Within MACE-MPA-0 (machine-learned potential), ordered ScTe0.5S0.5 (space group P63/mmc) is found to have a c44 of 64.98 GPa, a Poisson's ratio νH in the Hill approximation of 0.227, a longitudinal wave velocity of the polycrystalline aggregate of 5.426 km/s, a polycrystalline shear wave velocity of 3.227 km/s and a θD from elastic constants of 384.2 K.

AgCN (space group P6mm) was studied in rVV10 (remark: doubtful: it relaxed to a cell whose proportions differ from the given one's by over 8%), where its c44 equals -0.08 GPa.

Within PET-OMAD-S (machine-learned potential), lithium aluminum sulfide (LiAlS2) (space group P-3m1) is found to have a c44 of 23.88 GPa, a Poisson's ratio νH in the Hill approximation of 0.238, a longitudinal wave velocity of the polycrystalline aggregate of 6.712 km/s, a polycrystalline shear wave velocity of 3.933 km/s and a θD from elastic constants of 519.8 K.

ordered Mg0.2Cd0.8Te (space group R3m) was studied in PET-MAD-S 1.6 (machine-learned potential), where its c44 equals 8.68 GPa, its Poisson's ratio νH in the Hill approximation equals 0.378, its longitudinal wave velocity of the polycrystalline aggregate equals 3.070 km/s, its polycrystalline shear wave velocity equals 1.359 km/s and its θD from elastic constants equals 139.7 K.

Within SevenNet-l3i5 (machine-learned potential), PdCuSb2 (space group P-3m1) is found to have a c44 of 32.06 GPa, a Poisson's ratio νH in the Hill approximation of 0.371, a longitudinal wave velocity of the polycrystalline aggregate of 3.861 km/s, a polycrystalline shear wave velocity of 1.749 km/s and a θD from elastic constants of 215.3 K.

Within MACE-MPA-0 (machine-learned potential), Li5Ag intermetallic (space group P-62m) is found to have a c44 of 8.90 GPa, a Poisson's ratio νH in the Hill approximation of 0.300, a longitudinal wave velocity of the polycrystalline aggregate of 3.838 km/s, a polycrystalline shear wave velocity of 2.050 km/s and a θD from elastic constants of 260.1 K.

Within DFT-HSE06, TiCoSb (space group P4/nmm) is found to have a c44 of 52.37 GPa, a Poisson's ratio νH in the Hill approximation of 0.302, a longitudinal wave velocity of the polycrystalline aggregate of 5.603 km/s, a polycrystalline shear wave velocity of 2.985 km/s and a θD from elastic constants of 395.5 K. As measured, TiCoSb (half-Heusler, F-43m) has a longitudinal speed of sound of 5.691 km/s (ceramic), a transverse speed of sound of 3.23 km/s (ceramic) and a Debye temperature of 417 K (from elastic constants, sound velocity measurement).

copper oxide (CuO) (space group F-43m) was studied in DFT-PBEsol, where its c44 equals 32.46 GPa and its Poisson's ratio νH in the Hill approximation equals 0.449. Measurements on CuO (C2/c) find a Poisson's ratio of 0.31 (polycrystal, measured elastic data extrapolated to full density).

Within PET-OMAD-S (machine-learned potential), GeSi5 (space group P3m1) is found to have a c44 of 43.31 GPa, a Poisson's ratio νH in the Hill approximation of 0.258, a hardness (Vickers, empirical estimate) of 7.354 GPa, a longitudinal wave velocity of the polycrystalline aggregate of 7.184 km/s, a polycrystalline shear wave velocity of 4.106 km/s and a θD from elastic constants of 497.0 K.

yttrium zirconium phosphide (Y2ZrP3) (space group I4/mmm) was studied in MACE-MPA-0 (machine-learned potential), where its c44 equals 57.26 GPa, its Poisson's ratio νH in the Hill approximation equals 0.214, its longitudinal wave velocity of the polycrystalline aggregate equals 6.543 km/s, its polycrystalline shear wave velocity equals 3.948 km/s and its θD from elastic constants equals 469.8 K.

barium gold phosphide (Ba2AuP) (space group Fm-3m) was studied in DFT (LDA), where its c44 equals 24.51 GPa, its Poisson's ratio νH in the Hill approximation equals 0.269, its longitudinal wave velocity of the polycrystalline aggregate equals 3.389 km/s, its polycrystalline shear wave velocity equals 1.906 km/s and its θD from elastic constants equals 207.0 K.

Cd7Se3Te4 (space group R3m) was studied in Stillinger-Weber (force field), where its c44 equals 21.69 GPa, its Poisson's ratio νH in the Hill approximation equals 0.284, its longitudinal wave velocity of the polycrystalline aggregate equals 3.663 km/s, its polycrystalline shear wave velocity equals 2.010 km/s and its θD from elastic constants equals 212.0 K.

Within DFT-PBEsol, In2S2Se (space group I41md) is found to have a c44 of 11.66 GPa, a highest Γ-point phonon frequency of the simulation cell of 338.6 1/cm, a Poisson's ratio νH in the Hill approximation of 0.250, a longitudinal wave velocity of the polycrystalline aggregate of 2.798 km/s, a polycrystalline shear wave velocity of 1.615 km/s and a θD from elastic constants of 170.9 K.

silver zinc aluminum telluride (AgZn2AlTe4) (space group I-42m) was studied in PET-OMat-S (machine-learned potential), where its c44 equals 24.61 GPa, its Poisson's ratio νH in the Hill approximation equals 0.309, its longitudinal wave velocity of the polycrystalline aggregate equals 3.543 km/s, its polycrystalline shear wave velocity equals 1.863 km/s and its θD from elastic constants equals 198.5 K.

Within DFT-PBEsol, MgLuYAl (space group F-43m) is found to have a c44 of 65.57 GPa, a Poisson's ratio νH in the Hill approximation of 0.239, a longitudinal wave velocity of the polycrystalline aggregate of 4.447 km/s, a polycrystalline shear wave velocity of 2.605 km/s and a θD from elastic constants of 301.2 K.

Within PET-OMat-S+D3(BJ) (machine-learned potential), rubidium barium arsenide (RbBaAs) (space group P4/nmm) is found to have a c44 of 4.72 GPa, a Poisson's ratio νH in the Hill approximation of 0.323, a longitudinal wave velocity of the polycrystalline aggregate of 2.671 km/s, a polycrystalline shear wave velocity of 1.365 km/s and a θD from elastic constants of 130.0 K.

Within PET-OMAD-S (machine-learned potential), Co2WAl intermetallic (space group P4/mmm) is found to have a c44 of 158.4 GPa, a Poisson's ratio νH in the Hill approximation of 0.264, a longitudinal wave velocity of the polycrystalline aggregate of 5.892 km/s, a polycrystalline shear wave velocity of 3.339 km/s and a θD from elastic constants of 483.1 K.

Within MACE-MPA-0 (machine-learned potential), Mn3HgTe4 (space group R3m) (remark: not the ground state) is found to have a c44 of 11.52 GPa, a Poisson's ratio νH in the Hill approximation of 0.353, a longitudinal wave velocity of the polycrystalline aggregate of 3.317 km/s, a polycrystalline shear wave velocity of 1.581 km/s and a θD from elastic constants of 163.3 K.

Mn3HgSe2Te2 (space group P3m1) was studied in PET-OMat-S (machine-learned potential) (remark: not the ground state), where its c44 equals 10.67 GPa, its Poisson's ratio νH in the Hill approximation equals 0.354, its longitudinal wave velocity of the polycrystalline aggregate equals 3.149 km/s, its polycrystalline shear wave velocity equals 1.496 km/s and its θD from elastic constants equals 161.3 K.

gadolinium copper manganese germanide (GdCuMnGe2) (space group I-4m2) was studied in PET-OMat-S (machine-learned potential), where its c44 equals 58.50 GPa, its Poisson's ratio νH in the Hill approximation equals 0.258, its longitudinal wave velocity of the polycrystalline aggregate equals 4.403 km/s, its polycrystalline shear wave velocity equals 2.513 km/s and its θD from elastic constants equals 319.9 K.

Within rVV10, indium bismuth selenide (In2Bi2Se5) (space group P-3m1) is found to have a c44 of 19.46 GPa and a Poisson's ratio νH in the Hill approximation of 0.314.

Ge3Si2C (space group P3m1) was studied in PET-OMat-S (machine-learned potential), where its c44 equals 49.56 GPa, its Poisson's ratio νH in the Hill approximation equals 0.237, its hardness (Vickers, empirical estimate) equals 7.884 GPa, its longitudinal wave velocity of the polycrystalline aggregate equals 5.964 km/s, its polycrystalline shear wave velocity equals 3.502 km/s and its θD from elastic constants equals 436.2 K.

NaGaGeO4 (space group I-4) was studied in DFT (LDA) (remark: doubtful: it relaxed to a cell whose proportions differ from the given one's by over 8%), where its c44 equals 29.16 GPa, its Poisson's ratio νH in the Hill approximation equals 0.306, its longitudinal wave velocity of the polycrystalline aggregate equals 4.211 km/s, its polycrystalline shear wave velocity equals 2.225 km/s and its θD from elastic constants equals 311.2 K.

MgAu2ZnIn (space group P3m1) was studied in PET-MAD-S 1.6 (machine-learned potential), where its c44 equals 15.84 GPa, its Poisson's ratio νH in the Hill approximation equals 0.361, its longitudinal wave velocity of the polycrystalline aggregate equals 3.388 km/s, its polycrystalline shear wave velocity equals 1.580 km/s and its θD from elastic constants equals 196.6 K.

Tl2Ga2S3Te (space group P3m1) was studied in MACE-MPA-0+D3(BJ) (machine-learned potential), where its c44 equals 9.23 GPa and its Poisson's ratio νH in the Hill approximation equals 0.285.

Within GFN1-xTB (tight binding), tin silicide (SnSi5) (space group I-4m2) is found to have a c44 of 42.39 GPa, a Poisson's ratio νH in the Hill approximation of 0.302, a hardness (Vickers, empirical estimate) of 5.594 GPa, a longitudinal wave velocity of the polycrystalline aggregate of 6.527 km/s, a polycrystalline shear wave velocity of 3.476 km/s and a θD from elastic constants of 404.3 K.

strontium titanium tin oxide (Sr3TiSn2O9) (space group P-3m1) was studied in rigid-ion Morse (force field), where its c44 equals 88.64 GPa, its highest Γ-point phonon frequency of the simulation cell equals 850.4 1/cm, its Poisson's ratio νH in the Hill approximation equals 0.257, its longitudinal wave velocity of the polycrystalline aggregate equals 6.916 km/s, its polycrystalline shear wave velocity equals 3.955 km/s and its θD from elastic constants equals 556.7 K.

Within MACE-MPA-0 (machine-learned potential), Zr2NS (space group P63/mmc) is found to have a c44 of 102.4 GPa, a Poisson's ratio νH in the Hill approximation of 0.256, a longitudinal wave velocity of the polycrystalline aggregate of 6.785 km/s, a polycrystalline shear wave velocity of 3.887 km/s and a θD from elastic constants of 518.6 K.

CaCo2SiGa (space group I4mm) was studied in MACE-MPA-0 (machine-learned potential), where its c44 equals 48.21 GPa, its Poisson's ratio νH in the Hill approximation equals 0.274, its longitudinal wave velocity of the polycrystalline aggregate equals 5.215 km/s, its polycrystalline shear wave velocity equals 2.909 km/s and its θD from elastic constants equals 383.3 K.

ordered K0.5Na0.5InSi (space group P4mm) was studied in PET-OMat-S (machine-learned potential), where its c44 equals 10.51 GPa, its Poisson's ratio νH in the Hill approximation equals 0.301, its longitudinal wave velocity of the polycrystalline aggregate equals 3.468 km/s, its polycrystalline shear wave velocity equals 1.849 km/s and its θD from elastic constants equals 203.1 K.

Sc2AuAg3 intermetallic (space group P4mm) was studied in PET-OMat-S (machine-learned potential), where its c44 equals 49.12 GPa and its Poisson's ratio νH in the Hill approximation equals 0.314.

Within PET-OMat-S (machine-learned potential), Ti6AgAl intermetallic (space group P-6m2) is found to have a c44 of 47.45 GPa, a Poisson's ratio νH in the Hill approximation of 0.304, a longitudinal wave velocity of the polycrystalline aggregate of 5.724 km/s, a polycrystalline shear wave velocity of 3.036 km/s and a θD from elastic constants of 392.8 K.